{"formula": "As2F12Mn", "case": "neutral vacancy on the fluorine sublattice (site 5 of 6) in a sheet, simulation box of 45 atoms", "xc": "HISS", "calculated maximum bandgap in the neighbourhood of the Fermi energy [eV]": 3.521, "calculated energy separation between the highest filled and lowest empty states [eV]": 0.242, "total spin magnetic moment of the cell [μ_B]": 14, "highest spin magnetic moment among all atomic sites [μ_B]": 4.443}
{"formula": "GaAl7P8", "sg": "P3m1", "case": "neutral Li interstitial, 48-atom cell", "xc": "DFT-PBEsol", "calculated maximum bandgap in the neighbourhood of the Fermi energy [eV]": 1.539, "calculated energy separation between the highest filled and lowest empty states [eV]": 0.000}
{"formula": "chalcopyrite cadmium silicon diarsenide", "case": "nickel replacing silicon, 1-in-10 replacement", "xc": "DFT-PBEsol", "calculated maximum bandgap in the neighbourhood of the Fermi energy [eV]": 0.309, "calculated energy separation between the highest filled and lowest empty states [eV]": 0.000, "measured": "undoped CdSiAs2 (I-42d): band gap 1.55 eV"}
{"formula": "pyrite-type SnO2", "sg": "Pa-3", "case": "Mo substituting for Sn, 6.25% Mo", "xc": "AM05", "remark": "doubtful: the moment doesn't fit the electron count, so bands are partly filled on this k-mesh", "calculated maximum bandgap in the neighbourhood of the Fermi energy [eV]": 0.529, "calculated energy separation between the highest filled and lowest empty states [eV]": 0.000, "measured": "undoped SnO2 (phase not stated): band gap 3.6 eV (macroscopic bulk)"}
{"formula": "AlAsGa3Sb3", "sg": "P1, triclinic", "case": "germanium replacing antimony (site 2 of 3), 1-in-12 replacement", "xc": "DFT-HSE06", "calculated maximum bandgap in the neighbourhood of the Fermi energy [eV]": 0.450, "calculated energy separation between the highest filled and lowest empty states [eV]": 0.000}
{"formula": "Cs2IrKO6", "sg": "Fm-3m, cubic", "case": "sulfur replacing oxygen, 1-in-24 replacement", "xc": "r2SCAN50", "remark": "doubtful", "calculated maximum bandgap in the neighbourhood of the Fermi energy [eV]": 2.542}
{"formula": "Li2NbO6Ta", "sg": "Pmm2, orthorhombic", "case": "neutral niobium antisite on the tantalum site, simulation box of 40 atoms", "xc": "GW (G0W0 from r2SCAN)", "calculated maximum bandgap in the neighbourhood of the Fermi energy [eV]": 3.625, "calculated energy separation between the highest filled and lowest empty states [eV]": 3.625}
{"formula": "wolframite-type indium orthovanadate", "case": "manganese replacing vanadium, 1-in-4 replacement", "xc": "DD-r2SCANH", "calculated maximum bandgap in the neighbourhood of the Fermi energy [eV]": 1.857, "calculated energy separation between the highest filled and lowest empty states [eV]": 0.903, "total spin magnetic moment of the cell [μ_B]": 2, "highest spin magnetic moment among all atomic sites [μ_B]": 2.586}